Calculated properties

Task: estimate the PBE+D3(BJ) result for a free-standing 2D crystal of ClLiO4.
Answer: theoretical minimum vertical band gap 6.403 eV

Q: What does HSE06+D4 give for alpha-silicon nitride ((11-20) in-plane biaxial strain of -0.5%)?
A: The theoretical minimum vertical band gap is 6.114 eV.
In experiments on unstrained Si3N4 (P31c), the optical gap is 5.6 eV (powder, diffuse reflectance edge).

Task: estimate the HSE06@PBE result for CdPtH6 (space group R-3).
Answer: theoretical minimum vertical band gap 3.322 eV

Q: What does GW (G0W0 from PBE) give for lithium hydroxide (space group R3m) (under uniaxial strain of -4.5% in the [0001] direction)?
A: The theoretical minimum vertical band gap is 7.793 eV.

Q: What does HSE06@PBE give for N2Sr2Zn (space group I4/mmm) ((100) in-plane biaxial strain of +1%)?
A: The theoretical minimum vertical band gap is 1.662 eV.

Task: estimate the DFT (PBE) result for Cl2CsRb (space group P4/mmm) ((001) in-plane biaxial strain of +2%).
Answer: theoretical minimum vertical band gap 4.702 eV

Task: estimate the HSE06@PBE result for CdMg3S3Te (space group P3m1) ((0001) in-plane biaxial strain of -1%).
Answer: theoretical minimum vertical band gap 1.668 eV

Q: What does PBE0@PBE give for a free-standing 2D crystal of O5S3W4?
A: The theoretical minimum vertical band gap is 3.265 eV.

Task: estimate the HSE06@PBE result for S2Se4Sn3 (space group P3m1) (under uniaxial strain of -0.75% in the [1-100] direction).
Answer: theoretical minimum vertical band gap 1.648 eV

Task: estimate the HSE06@PBE result for Ga3AlN4 (space group Cm).
Answer: theoretical minimum vertical band gap 3.747 eV
Experimentally, Ga3AlN4 (alloy, P63mc) has a band gap of 3.95 eV (film, 106 nm, 300 K, spectroscopic ellipsometry).

Task: estimate the PBE0@PBE result for MgSe8Y4Zn (space group F-43m) (external pressure of 1 GPa).
Answer: theoretical minimum vertical band gap 2.244 eV

Task: estimate the PBE+D3(BJ) result for SSeW (space group P-3m1) ((0001) in-plane biaxial strain of +1.2%).
Answer: theoretical minimum vertical band gap 1.561 eV
In experiments on SSeW (alloy, P63/mmc), the optical gap is 1.77 eV (1 layer, micro-photoluminescence peak).

Q: What does DFT (PBE) give for GaO10Sb4V (space group Cm) ((001) in-plane biaxial strain of -0.8%)?
A: The theoretical minimum vertical band gap is 2.130 eV.

Q: What does HSE06@PBE give for HfO4Te (space group Cmmm)?
A: The theoretical minimum vertical band gap is 2.776 eV.

Task: estimate the HSEsol result for bismuth tellurobromide (space group P6_3mc) (constrained to the BiTeCl lattice).
Answer: theoretical minimum vertical band gap 1.435 eV
As measured, unstrained BiTeBr (P3m1) has a smallest direct gap of 0.5 eV (295 K, absorption edge).

Task: estimate the HSE06@PBE result for Mg2O3Zn (space group I4/mmm).
Answer: theoretical minimum vertical band gap 5.080 eV

Task: estimate the mBJ result for chalcopyrite MgSiP2 (space group I-42d) (+1.5% biaxial strain in the (001) plane).
Answer: theoretical minimum vertical band gap 2.022 eV
Measurements on unstrained MgSiP2 (chalcopyrite, I-42d) find a band gap of 2.03 eV (298 K, pseudodirect, E perpendicular to c, photoconductivity).

Task: estimate the rev-vdW-DF2 result for SeTe3W2 (space group P3m1) (external pressure of 2 GPa).
Answer: theoretical minimum vertical band gap 0.847 eV

Task: estimate the HSEsol result for C2SiTi (space group Cm) (+1.6% biaxial (001) strain at constant perpendicular cell length).
Answer: theoretical minimum vertical band gap 1.655 eV

Q: What does PBE+D3(BJ) give for F8GeSn (space group C2/m) ([010] axis strained by +2%, remaining dimensions unchanged)?
A: The theoretical minimum vertical band gap is 3.634 eV.

Q: What does PBE0 give for AsIn4P3 (space group Amm2)?
A: The theoretical minimum vertical band gap is 1.790 eV.

Task: estimate the DFT (PBE) result for BaO9Pb2Zr3 (space group Amm2).
Answer: theoretical minimum vertical band gap 3.467 eV

Q: What does HSE06 hybrid DFT give for Ge2Te5Y2 (space group P-3m1)?
A: The theoretical minimum vertical band gap is 1.323 eV.

Q: What does GFN1-xTB (tight binding) give for boron nitride (space group Fmm2) ((010) in-plane biaxial strain of +3%)?
A: The theoretical minimum vertical band gap is 3.627 eV.
Experimentally, BN (hexagonal (layered), P63/mmc) has a smallest direct gap of 6.42 eV (film, 300 K, photocurrent excitation spectroscopy).

Q: What does HSE06@PBE give for SnSi2O6 (space group C2) (+2.4% biaxial strain in the (100) plane, other dimensions held)?
A: The theoretical minimum vertical band gap is 5.375 eV.

Q: What does vdW-DF-cx give for In4SSeTe2 (space group P3m1) (remark: doubtful: the gap is so narrow that the bands may be crossed or inverted)?
A: The theoretical minimum vertical band gap is 0.151 eV.

Task: estimate the PBE+SOC result for Cd3S2Se (space group P3m1).
Answer: theoretical minimum vertical band gap 0.538 eV

Task: estimate the HSE06@PBE result for a sheet of W2MoSe6 (on the lattice of W2MoS6).
Answer: theoretical minimum vertical band gap 2.277 eV

Task: estimate the AM05 result for Al2BIn3P6 (space group Cm).
Answer: theoretical minimum vertical band gap 0.578 eV

Task: estimate the vdW-DF-cx result for GeO7SiY2 (space group Cm).
Answer: theoretical minimum vertical band gap 4.364 eV

Task: estimate the HSE06@PBE result for magnesium zirconate (space group Cm) ((001) in-plane biaxial strain of -1.2%).
Answer: theoretical minimum vertical band gap 4.932 eV

Q: What does PBE+D3(BJ) give for BiNa2O6Sb (space group R3) (+1% biaxial (0001) strain at constant perpendicular cell length)?
A: The theoretical minimum vertical band gap is 1.679 eV.